Calculated properties

CoC2N2S2 [C2/m, No. 12], at a pressure of 1.5 GPa by HSE06 => largest spin moment on one atom 2.563 μB [measured: CoC2N2S2 (C2/m) at ambient pressure: ordered moment = 3.02 μB (for Co, 1.5 K, neutron powder diffraction)]
Cd4MnSeTe4 [R3m, No. 160] by HSE06 (remark: not the ground state) => largest spin moment on one atom 4.674 μB